Calculated properties

formula; space group; case; functional; remark; result; measured
Ga4SnO8; C2/m; +1.5% biaxial strain in the (100) plane; GFN1-xTB (tight binding); -; "strain energy E_s 3.774 meV atom⁻¹; ⟨σ_∥⟩ (tension positive) 3.451 GPa"; -
GaAlAsSb; R3m; -; DFT-PBEsol; -; lowest Γ-point phonon frequency excluding acoustic modes (imaginary reported as negative) 52.25 cm-1; -
W3MoSe8; P-6m2; -; GFN1-xTB (tight binding); -; V/N 19.0 Å^3/atom; -
CoPd₃Ni₂Si₃; I-4m2, no. 119; -; DFT-r2SCAN; -; V/N 14.2 Å^3/atom; -
NaCuSe; P4/nmm; -; DFT-PBEsol; -; E_f -0.59 eV per atom; -
delta′-niobium(III) nitride; P6₃/mmc, no. 194; +0.5% biaxial strain in the (0001) plane; DFT-r2SCAN; -; V/N 10.7 Å^3/atom; unstrained NbN (P63/mmc): volume = 10.55 Å³/atom (diffraction)
SnSSe; P-3m1, no. 164; -1.6% biaxial strain in the (0001) plane; vdW-DF-cx; -; "strain energy E_s 4.964 meV atom⁻¹; ⟨σ_∥⟩ (tension positive) -2.057 GPa"; -
Co₂PtNiSi₄; Pm, no. 6; -1.2% uniaxial strain along [010]; SevenNet-l3i5 (machine-learned potential); -; "strain energy E_s 0.296 meV atom⁻¹; σ_uniaxial (tensile > 0) -0.629 GPa"; -
Al₃GaO₆; R3, no. 146; -; MS2; -; electron band mass 0.37 m0; -
zincblende indium monoantimonide; -; at 8 GPa; DFT-r2SCAN; without LO-TO splitting; highest optical phonon frequency at Γ 208 cm-1; InSb (zincblende, F-43m) at ambient pressure: highest zone-centre phonon = 179.6 cm⁻¹ (300 K, polarized micro-Raman)
E-phase TiNiSi; -; -2% biaxial strain in the (001) plane; DFT-r2SCAN; -; electronic density of states near the Fermi level (within about 0.4 eV) 0.443 states/eV per atom; -
trigonal antimony(III) iodide; -; -; PBEsol+D3(BJ); doubtful; electron band mass 0.53 m0; -
Ni₃HgC; Pm-3m, no. 221; -; optB88-vdW; -; electronic density of states near the Fermi level (within about 0.2 eV) 0.813 states/eV per atom; -
L12 yttrium trialuminide; Pm-3m, no. 221; -; DFT (LDA); -; V/N 18.4 Å^3/atom; -
InGaSe₂; P3m1, no. 156; -1.5% uniaxial strain along [11-20]; r2SCAN+rVV10; -; electron band mass 0.12 m0; -
LiNbBr₆; R-3, no. 148; -; DFT-PBEsol; -; E_f -1.18 eV per atom; -